compound, space group, system, functional, remark, result, measured
beta-BaZrP2O8, -, -, GGA-PBEsol, -, C33 82.37 GPa; C44 43.31 GPa, -
FeCoB, Fmmm, +0.8% isotropic strain within the (100) plane, GGA-PBEsol, -, cell volume per atom 8.6 Å³ per atom, -
WMoO6, -, "2D sheet, biaxial strain ε∥ = +0.8%", LDA, doubtful, E_vac − E_CBM 6.82 eV, -
Rb2NaFeSi2, Ibam, -, GGA-PBE, -, cell volume per atom 35.2 Å³ per atom, -
TlGaSSe, P-6m2, uniaxial strain ε = +1% along [1-100], PET-OMAD-S+D3(BJ) (machine-learned potential), -, "elastic strain energy 0.545 meV atom⁻¹; uniaxial stress (+ tensile, − compressive) 0.705 GPa", -
Ni3TeO6, R3, -, GGA-PBEsol, -, lattice parameter a 5.064 Å; unit-cell parameter c 13.73 Å; ρ 6.529 g cm⁻³; average nearest-neighbor distance ⟨dNN⟩ 1.982 Å, "a = 5.106, c = 13.762 Å (295 K, X-ray powder diffraction)"
CuAl, P-6m2, -, GGA-PBE, -, ρ 5.477 g cm⁻³; average nearest-neighbor distance ⟨dNN⟩ 2.598 Å; lattice parameter a 2.787 Å; unit-cell parameter c 4.079 Å; mean Cu-site bond distance (CN = 12) 2.693 Å, "CuAl (η, C2/m): density 5.31 g/cm³"
BiFe2SbO6, Cm, -, vdW-DF, -, ΔEf -1.41 eV/atom, -
RuNbO4, Cmmm, [001]–[010] shear strain: +2.25%, r²SCAN, -, N(E) within ~0.2 eV of EF 0.362 states/eV per atom; spin polarisation in the vicinity of the Fermi level -68.38 %; highest spin moment of any atom 0.987 Bohr magnetons, -
NaLiNb2O6, R3, +1.6% biaxial strain in the (11-20) plane, GGA-PBE, -, "elastic strain energy 2.904 meV atom⁻¹; average in-plane normal stress (+ tensile, − compressive) 2.444 GPa", -
Ga2AlN3, P3m1, -, GGA-PBEsol, -, reciprocal of the direction-averaged inverse hole effective mass 0.611 m0, -
LiBO2, P21/c, -1.5% uniaxial strain along [001], GGA-PBEsol, -, "elastic strain energy 0.510 meV atom⁻¹; uniaxial stress (+ tensile, − compressive) -0.616 GPa", -
PrY, R-3m, -, GGA-PBE, not the ground state, cell volume per atom 32.7 Å³ per atom, -
InNiSb2, P-4m2, -, GGA-PBEsol, -, cell volume per atom 27.4 Å³ per atom, -
GaAlCO, P3m1, "+3.6% uniaxial strain along [0001], other dimensions held", MACE-MPA-0 (machine-learned potential), doubtful: it relaxed to a cell whose proportions differ from the given one's by over 8%, "elastic strain energy 2.448 meV atom⁻¹; uniaxial stress (+ tensile, − compressive) 1.108 GPa", -
potassium iodide, Pm-3m, -, SevenNet-l3i5 (machine-learned potential), -, ΔEf -1.54 eV/atom, KI (Fm-3m): formation enthalpy -327.9 kJ/mol (298 K)
Fe14CoNi, Cmmm, -, GGA-PBE, -, cell volume per atom 11.5 Å³ per atom, -
Fe2ScIn3S8, R-3m, +1.5% isotropic strain within the (0001) plane, r²SCAN, -, magnetic moment per atom 0.57 Bohr magnetons per atom, -
Tl2Ga2SeTe3, Fmm2, -, PET-OMat-S (machine-learned potential), -, cell volume per atom 31.4 Å³ per atom, -
wurtzite gallium(III) phosphide, -, -, GGA-PBE, -, C13 29.44 GPa; C33 174.1 GPa; C44 41.57 GPa; Poisson's ratio (Voigt–Reuss–Hill average) 0.227; empirically predicted hardness HV 7.632 GPa; polycrystalline longitudinal sound velocity 5.977 km/s, "GaP (F-43m): Poisson's ratio 0.31 (single crystal), Knoop hardness 8.24 GPa, longitudinal speed of sound 6.32 km/s (298 K)"
TiCr2Sn6, C222, -, SevenNet-l3i5 (machine-learned potential), -, ΔEf 0.16 eV/atom, -
GaInSb2, C2/m, -, GGA-PBE, -, cell volume per atom 26.1 Å³ per atom, -
HfMoNi, Imma, -1.5% isotropic strain within the (001) plane, GGA-PBEsol, -, longest Mo–neighbour distance in the first coordination sphere 2.576 Å; εzz (z normal to the (001) plane) 1.724 %, -
HfSnO4, Cmmm, -0.8% isotropic strain within the (100) plane, AM05, doubtful, reciprocal of the direction-averaged inverse hole effective mass 1.708 m0, -
Al2PSb, R3m, -, GGA-PBE, without LO-TO splitting, ω_max(Γ) 409 cm^-1, -
Ba2LaTaO6, P4/mmm, -, MACE-MPA-0 (machine-learned potential), -, cell volume per atom 17.1 Å³ per atom, -
NiPt3Si4, Pm, "biaxially strained by +2.4% in the (001) plane, cell otherwise fixed", GGA-PBE, -, "N(E) within ~0.2 eV of EF 0.287 states/eV per atom; elastic strain energy 18.59 meV atom⁻¹; average in-plane normal stress (+ tensile, − compressive) 8.033 GPa", -
Hf2Ti3SiCN3, Imm2, at 4.5 GPa, GGA-PBEsol, -, N(E) within ~0.2 eV of EF 0.398 states/eV per atom, -
Fe3Co2Ni, Cmmm, "biaxially strained by +3% in the (001) plane, cell otherwise fixed", GGA-PBE, -, magnetic moment per atom 2.11 Bohr magnetons per atom, -
tellurium, C2/m, -, rev-vdW-DF2, -, N(E) within ~0.4 eV of EF 0.571 states/eV per atom; relative total energy (Pm-3m phase taken as zero) 1.36 meV atom⁻¹, -
Ag2InSbO5, P4mm, -, CHGNet 0.3.0 (machine-learned potential), -, GH 18.47 GPa; polycrystalline Young's modulus (Hill) 51.71 GPa; C11 162.6 GPa; C12 86.10 GPa; C13 53.15 GPa; C33 100.6 GPa, -
RbFe2S3, Cmcm, -, GGA-PBE, -, longest S–neighbour distance in the first coordination sphere 2.192 Å, -